According to bond-order (force field), Cd3Se2Te (#156) has an atomic volume of 29.6 Å^3/atom.
At the PET-OMAD-S (machine-learned potential) level, InAlSe2 (#9) shows an atomic volume of 25.7 Å^3/atom.
According to GFN1-xTB (tight binding), In4N3P (#6) has an atomic volume of 19.6 Å^3/atom.
Experiment gives unstrained SiC (P63mc) a volume of 10.34 Å³/atom (diffraction). According to Tersoff (force field), 2H-SiC (P63mc) (-0.5% uniaxial strain along [11-20]) has an atomic volume of 10.0 Å^3/atom.